DFT results

r²SCAN predicts that tetragonal Ti4V4C3N [I4mm] (remark: without LO-TO splitting) has a highest zone-center phonon frequency of 661 cm-1. evGW0@r2SCAN gives rhombohedral Li2MgZnH6 [R3] (pressure: 6 GPa) a computed band gap of 5.03 eV. PET-MAD-S 1.6 (machine-learned potential) gives orthorhombic Al2Te3 [Imm2] a mean lattice thermal conductivity at 300 K of 6.498 W/(m K) and a mean lattice thermal conductivity at 300 K with a single isotope of each element of 6.815 W/(m K). r2SCAN+D4 predicts that LiCuAl2Te4 [I-4] (remark: doubtful: it includes the strain energy of another functional's geometry) has a formation energy of -0.61 eV/atom. HISS+SOC gives tetragonal AgInBr4 [I-4] (pressure: 3 GPa) a computed band gap of 3.64 eV. TASK gives orthorhombic BiInS3 [Cmc21] a computed band gap of 2.57 eV. Experiment gives BiInS3 (Pnma) a band gap of 1.3 eV (film, 500 nm, optical absorption). r²SCAN predicts that Ir2CuZn4 [Cmmm] has a volume of 14.5 Å³/atom. optB88-vdW predicts that orthorhombic Sn3PbSi2 [Imm2] (at the lattice parameters of Sn3GeSi2) has a density of states within about 0.2 eV of the Fermi level of 0.053 states/eV per atom. PBEsol predicts that CsF3 [R-3m] has a shear modulus (Hill average) of 8.57 GPa, a Young's modulus (Hill average) of 22.68 GPa, an elastic constant C11 of 36.65 GPa, an elastic constant C12 of 15.14 GPa and an elastic constant C13 of 6.90 GPa. SG4 gives tetragonal Ca2RhCuN [P4/mmm] a density of states within about 0.2 eV of the Fermi level of 0.412 states/eV per atom. optB88-vdW gives rhombohedral ZrSe2 [R-3m] a lowest optical phonon at the zone centre (negative if imaginary) of 97.55 cm⁻¹. EAM (force field) predicts that Ta2Co [I4/mcm] (-2% biaxial strain in the (001) plane) (remark: without LO-TO splitting) has a highest zone-center phonon frequency of 291 cm-1. SevenNet-0 (machine-learned potential) predicts that hexagonal TiN [P-62m] has a formation energy of -1.41 eV/atom. In experiments on TiN (face-centred cubic, Fm-3m), the formation enthalpy is -80.5 kcal/mol. AFQMC predicts that monoclinic K2H2SSe [Pm] has a cohesive energy of 2.882 eV/atom. PBEsol gives hexagonal Rb2Zn2PAs [P-6m2] a bulk modulus of 37 GPa. AM05+U predicts that trigonal CdZn3S2Se2 [P3m1] has a volume of 22.0 Å³/atom. PET-OMAD-S (machine-learned potential) predicts that ReB2-type OsB2 has a shear modulus (Hill average) of 170.6 GPa, a Young's modulus (Hill average) of 431.1 GPa, an elastic constant C11 of 434.4 GPa, an elastic constant C12 of 165.9 GPa, an elastic constant C13 of 218.8 GPa and an elastic constant C33 of 791.7 GPa. When OsB2 (Pmmn) is measured, the Young's modulus is 410 GPa (polycrystal, nanoindentation). HSEsol gives tetragonal KLi2BN2 [I4/mmm] a computed band gap of 4.34 eV. TASK gives NaBiHf2O6 [R3] a computed smallest direct gap of 4.687 eV. optB86b-vdW predicts that tetragonal CaNiN [P42/mmc] has a volume of 14.6 Å³/atom. When it is measured, the volume is 14.98 Å³/atom (diffraction). HSE06 predicts that rhombohedral Au2SnSb [R-3m] (+0.75% biaxial strain parallel to (11-20)) has a computed band gap of 0.00 eV. SevenNet-l3i5 (machine-learned potential) predicts that rhombohedral Sb [R-3m] (+0.5% biaxial strain in the (11-20) plane) has an energy relative to the unstrained cell of 0.304 meV/atom and a mean in-plane stress, positive in tension of 0.303 GPa. HSE12s gives monoclinic MoGaO3 [P21/m] (remark: not the ground state) a net magnetic moment of 0.60 μB/atom. PBEsol predicts that KAgB2O4 [Cm] has a density of 3.192 g/cm³, a mean distance to the nearest neighbour of 1.683 Å, a lattice constant a of 11.26 Å, a lattice constant b of 4.048 Å, a lattice constant c of 5.847 Å and a β of the conventional cell of 114.7 °.